Computed values

We ran r²SCAN on aluminum nitride(110) surface (space group F4̄3m, No. 216) (15.5 Å film) and found that its theoretical band gap is 3.30 eV. In the lab, bulk AlN (zincblende, F-43m) shows a band gap of 5.4 eV (0 K).

We ran PW91 on ellisite (Tl₃AsS₃) (space group R3m, No. 160) and found that its theoretical band gap is 1.09 eV.

When V₂NbB₃ (space group P3̄m1, No. 164) is calculated with RPBE, the theoretical band gap is 0.00 eV.

We ran PBE+D3(BJ) on ordered Ga₀.₅Al₀.₅N(112̄0) surface (space group P3m1, No. 156) (9.4 Å film) and found that its theoretical band gap is 2.41 eV.

When In₂Al₂GaAs₅ (space group C2, No. 5) is calculated with HSE06@PBE, the theoretical band gap is 1.43 eV.

When ordered Sr₀.₃₇₅Ca₀.₆₂₅ (space group I4/mmm, No. 139) is calculated with LDA, the theoretical band gap is 0.00 eV.

When the (111) surface of L12 Fe3Ga (space group Pm-3m) (4.2 Å film) is calculated with PBE, the theoretical band gap is 0.00 eV.

When monoclinic GaAlO₃(100) surface (17.9 Å film) is calculated with HSE06@PBE, the theoretical band gap is 4.81 eV. Experiment gives GaAlO3 (alloy, R-3c) a band gap of 6.45 eV (film, XPS energy-loss onset).

We ran HSE06@PBE on ordered Cd₀.₅Zn₀.₅Te(112̄0) surface (space group R3m, No. 160) (6.8 Å film) and found that its theoretical band gap is 2.25 eV.

We ran PBE0 on Cu₂AgTaS₂Te₂ (space group P2, No. 3) and found that its theoretical band gap is 2.82 eV.

When a sheet of NiSBr (space group Pmmn) (1 layer) is calculated with LDA, the theoretical band gap is 0.00 eV.

We ran PBE+D3 on ordered In₀.₅Al₀.₅N (space group P3m1, No. 156) and found that its theoretical band gap is 0.89 eV. In the lab, In0.5Al0.5N (alloy, wurtzite, P63mc) shows an optical gap of 2.56 eV (film, sputtered on sapphire, degenerate n-type 10^20-10^21 cm-3, Burstein-Moss shifted).